## tetragonal Rb2KMg2Cl7 (space group I4/mmm, tetragonal)
r2SCAN+rVV10 shifted to the HSE06 gap results
refractive index at long wavelengths: 1.64
electronic permittivity: 2.70
refractive index at 589 nm: 1.66
birefringence at long wavelengths: 0.001
birefringence at 589 nm: 0.001
Abbe number: 51

## orthorhombic MnVCl4 (space group Imma, orthorhombic)
r2SCAN+U shifted to the HSE06 gap results
refractive index at long wavelengths: 1.82
electronic permittivity: 3.30
refractive index at 589 nm: 1.85
birefringence at long wavelengths: 0.011
birefringence at 589 nm: 0.013
Abbe number: 37

## monoclinic KInF3 (space group C2/m, monoclinic)
r2SCAN shifted to the HSE06 gap results
refractive index at long wavelengths: 1.57
electronic permittivity: 2.46
refractive index at 589 nm: 1.60
birefringence at long wavelengths: 0.075
birefringence at 589 nm: 0.100
Abbe number: 25

## Gd4N2SeS2 (space group C2/m)
r2SCAN shifted to the HSE06 gap results
refractive index at long wavelengths: 2.48
electronic permittivity: 6.13
refractive index at 589 nm: 2.64
birefringence at long wavelengths: 0.043
birefringence at 589 nm: 0.065
onset of direct absorption at 1 per μm: 3.09 eV

## PbYCuS3 (space group Pnma)
r2SCAN shifted to the HSE06 gap with spin–orbit coupling results
refractive index at long wavelengths: 2.92
electronic permittivity: 8.52
refractive index at 589 nm: 3.35
birefringence at long wavelengths: 0.104
birefringence at 589 nm: 0.171
onset of direct absorption at 1 per μm: 2.34 eV

## AgCrZrS4 (space group P2)
r2SCAN shifted to the HSE06 gap results
refractive index at long wavelengths: 2.93
electronic permittivity: 8.56
refractive index at 589 nm: 3.56
birefringence at long wavelengths: 0.233
birefringence at 589 nm: 0.484
onset of direct absorption at 1 per μm: 2.02 eV

## rhombohedral RbBrF2 (space group R-3m, rhombohedral)
r2SCAN shifted to the HSE06 gap results
refractive index at long wavelengths: 1.51
electronic permittivity: 2.28
refractive index at 589 nm: 1.53
birefringence at long wavelengths: 0.307
birefringence at 589 nm: 0.332
Abbe number: 41

## trigonal Na2CeF6 (space group P321, trigonal)
r2SCAN shifted to the HSE06 gap results
refractive index at long wavelengths: 1.61
electronic permittivity: 2.60
refractive index at 589 nm: 1.65
birefringence at long wavelengths: 0.006
birefringence at 589 nm: 0.008
Abbe number: 23

## Rb2PuI4Cl2 (space group P-1)
r2SCAN+rVV10 shifted to the HSE06 gap results
refractive index at long wavelengths: 2.03
electronic permittivity: 4.14
refractive index at 589 nm: 2.16
birefringence at long wavelengths: 0.206
birefringence at 589 nm: 0.483
onset of direct absorption at 1 per μm: 1.74 eV

## monoclinic La3AgO6 (space group P2/m, monoclinic)
r2SCAN shifted to the HSE06 gap results
refractive index at long wavelengths: 2.22
electronic permittivity: 4.94
refractive index at 589 nm: 2.35
birefringence at long wavelengths: 0.340
birefringence at 589 nm: 0.460
onset of direct absorption at 1 per μm: 2.80 eV

## Rb2MgPo2 (space group Ibam)
r2SCAN shifted to the HSE06 gap with spin–orbit coupling results
refractive index at long wavelengths: 2.25
electronic permittivity: 5.08
refractive index at 589 nm: 2.53
birefringence at long wavelengths: 0.070
birefringence at 589 nm: 0.089
onset of direct absorption at 1 per μm: 1.80 eV

## rhombohedral potassium beryllium fluoroborate (KBe2(BO3)F2) (space group R-3c, rhombohedral)
r2SCAN shifted to the HSE06 gap results
refractive index at long wavelengths: 1.46
electronic permittivity: 2.13
refractive index at 589 nm: 1.47
birefringence at long wavelengths: 0.045
birefringence at 589 nm: 0.046
Abbe number: 100
experiment: KBe2(BO3)F2 (R32): refractive index 1.472 (single crystal, at 589.3 nm, in the basal plane, oil immersion), size of the birefringence 0.088 (at 400 nm, optically negative)

## triclinic C16H12BrNO5S (space group P-1, triclinic)
r2SCAN+rVV10 shifted to the HSE06 gap results
refractive index at long wavelengths: 1.80
electronic permittivity: 3.22
refractive index at 589 nm: 1.85
birefringence at long wavelengths: 0.224
birefringence at 589 nm: 0.255
Abbe number: 18

## monoclinic Th2Te3O11 (space group P21/c, monoclinic)
r2SCAN shifted to the HSE06 gap results
refractive index at long wavelengths: 2.10
electronic permittivity: 4.40
refractive index at 589 nm: 2.15
birefringence at long wavelengths: 0.064
birefringence at 589 nm: 0.076
Abbe number: 31

## MgCoO3 (space group P-1)
r2SCAN+U shifted to the HSE06 gap results
refractive index at long wavelengths: 2.49
electronic permittivity: 6.19
refractive index at 589 nm: 2.71
birefringence at long wavelengths: 0.271
birefringence at 589 nm: 0.342
Abbe number: 7.6

## monoclinic CaCl2·4H2O (space group P21/c, monoclinic)
r2SCAN+rVV10 shifted to the HSE06 gap results
refractive index at long wavelengths: 1.52
electronic permittivity: 2.32
refractive index at 589 nm: 1.53
birefringence at long wavelengths: 0.044
birefringence at 589 nm: 0.045
Abbe number: 59